Simulation summary

* Ra(PF<sub>6</sub>)<sub>2</sub> [#1]: r²SCAN+rVV10 E<sub>hull</sub> 0.0 meV/atom, cohesive energy of the solid 4.46 eV/atom, mass density 4.14 g/cm^3, energy of formation including the spin-orbit interaction -3.164 eV/atom
* half-Heusler ZrCoBi, self-trapped electron polaron: r²SCAN (remark: no self-trapped carrier was found) stabilisation energy of the self-trapped state 0.00 eV
* α-BiTaO<sub>4</sub>, v<sub>O</sub>, site multiplicity 8, Wyckoff letter e, coordinates 0.14 0.7 0.01: DD-RSH-CAM (remark: further charges may be stable) trap level E<sub>t</sub> − E<sub>v</sub> (2+/2−) 4.04 eV, trap depth E<sub>c</sub> − E<sub>t</sub> (2+/2−) 1.18 eV
* Li<sub>2</sub>PtH<sub>2</sub> [#71], v<sub>H</sub><sup>0</sup>, H-rich regime: r²SCAN defect formation energy 1.33 eV
* ordered Cd<sub>0.75</sub>Zn<sub>0.25</sub>S [#215], Mn<sub>Zn</sub>: r²SCAN with HSE06 band edges (remark: Its formation energy is below zero at every Fermi level, so either the crystal takes up this defect in bulk, or a competing phase that would limit it isn't listed) emission linewidth at 300 K for electron capture by the +1 charge state 0.34 eV
* HgS<sub>0.886</sub>Te<sub>0.114</sub> [#216], configurationally random alloy: r²SCAN+rVV10 alloy mixing energy E<sub>mix</sub> 8.3 meV/atom, mixing enthalpy interaction parameter 0.164 eV per shared site, mass density 7.64 g/cm^3, V/V<sub>Vegard</sub> − 1 -0.3 %
* rutile HfO<sub>2</sub>, C<sub>O</sub>: r²SCAN with HSE06 band edges (remark: further charges may be stable) E<sub>ZPL</sub> (hole capture, initial charge +3) 2.97 eV, relaxation energy for hole capture in charge state +3 1.77 eV, mean energy of the phonons coupled to hole capture by a centre of charge +3 65 meV, classical hole capture barrier (q = +3) 0.20 eV, photoluminescence peak energy for radiative recombination of a valence-band hole with the defect in charge state +3 1.20 eV, luminescence band width at 300 K for capture of a hole by the defect with charge +3 0.86 eV
* famatinite (Cu<sub>3</sub>SbS<sub>4</sub>), (1 0 2) slab, outermost layer S, subsurface Cu<sub>3</sub>SbS<sub>2</sub>: r²SCAN surface energy 0.32 J m-2
* orthorhombic BeSiN2 [Pna21], (100) surface, ending in BeSiN2 over BeSiN2, from the bulk band edges: r²SCAN conduction band minimum below the vacuum level 1.06 eV
* dehydroxylated pyrophyllite (Al<sub>2</sub>Si<sub>4</sub>O<sub>11</sub>) [#2], Al<sub>Si</sub>, 2i Wyckoff site with reduced coordinates (0.41, 0.14, 0.3): r²SCAN+rVV10 with HSE06 band edges (remark: further charges may be stable) number of unpaired electrons in the 0 charge state 1, number of unpaired electrons in the -1 charge state 0.00
* Sc1.3In0.7Ge2O7 [C2/m], random alloy: HSE (remark: The cell didn't keep the structure that is given, since the atoms of one kind of site moved 0.09 Å together, so its values are those of a distorted form) bandgap calculated with spin–orbit coupling (SOC) 5.09 eV
* ordered CaPt<sub>2</sub>Ge<sub>1.5</sub>Si<sub>0.5</sub> [#115], (1 1 2) slab, outermost layer PtGe, subsurface Ca<sub>2</sub>Pt<sub>2</sub>GeSi: r²SCAN Δz of surface Ge (positive away from the slab center) -0.04 Å, Δz of surface Pt (positive away from the slab center) -0.41 Å
* Cu2MgSiTe4 [#121], V_{Te}, optimal growth conditions for forming the defect: r²SCAN+rVV10 with HSE06 band edges (remark: further charges may be stable) energy of formation for net charge 0 with the electron chemical potential at the VBM 2.38 eV
* Zr<sub>3</sub>InN [#63], (0 1 0) slab, outermost layer a half layer of In, subsurface 2 Zr: r²SCAN half the trace of the surface stress tensor (tensile positive) 2.5 N/m
* La<sub>3</sub>Sn [#221], (1 1 0) slab, outermost layer a half layer of LaSn, subsurface 2 La: r²SCAN half the trace of the surface stress tensor (tensile positive) 1.2 N/m
* Ba<sub>2</sub>MnB<sub>6</sub>O<sub>12</sub> [#148]: r²SCAN+U cell volume per atom 11.8 Å^3/atom; vs measured: volume = 11.78 Å³/atom (diffraction)
* SrCaVF<sub>6</sub> [#163], (10-12) slab, outermost layer 2 F, subsurface F, from the bulk band edges: HSE conduction band minimum below the vacuum level 1.10 eV
* monoclinic ZrO<sub>2</sub>, (Cl<sub>O</sub> + Y<sub>Zr</sub>) complex: r²SCAN (remark: the host may rearrange around Cl_O–Y_Zr(+2); the host may rearrange around Cl_O(+3)) E<sub>bind</sub> (Cl<sub>O</sub><sup>3+</sup> + Y<sub>Zr</sub><sup>1-</sup> ⇌ (Cl<sub>O</sub>–Y<sub>Zr</sub>)<sup>2+</sup>, positive = bound) 0.84 eV
* tetragonal double perovskite WCdSr2O6, (001) face, top layer CdWO4, then O, from the bulk band edges: HSE conduction band minimum below the vacuum level 1.95 eV
* BaMg<sub>3</sub>TiN<sub>4</sub> [#8], C<sub>N</sub>, 2a position (0.62, 0, 0.37), optimal growth conditions for forming this defect: r²SCAN with HSE06 band edges ΔH<sub>f</sub> (E<sub>F</sub> = E<sub>VBM</sub> + E<sub>g</sub>/2) 1.69 eV
* zinc-blende ZnS [#216], C<sub>S</sub>: r²SCAN with HSE06 band edges luminescence band width at 300 K for capture of a hole by the defect with charge -2 0.37 eV
* ordered Mg<sub>0.25</sub>Cd<sub>0.5</sub>Zn<sub>0.25</sub>Te [#82], (0 0 1) slab, outermost layer a half layer of CdZn, subsurface 2 Te, from the bulk band edges: r²SCAN+rVV10 conduction band minimum below the vacuum level 4.14 eV
* Y<sub>3</sub>Ge<sub>5</sub> [#43], (0 3 1) slab, outermost layer Ge, subsurface Ge and Ge: r²SCAN WF 4.05 eV
* Sr<sub>2</sub>CaI<sub>6</sub> [#12]: r²SCAN+rVV10 formation energy from the elements -1.90 eV/atom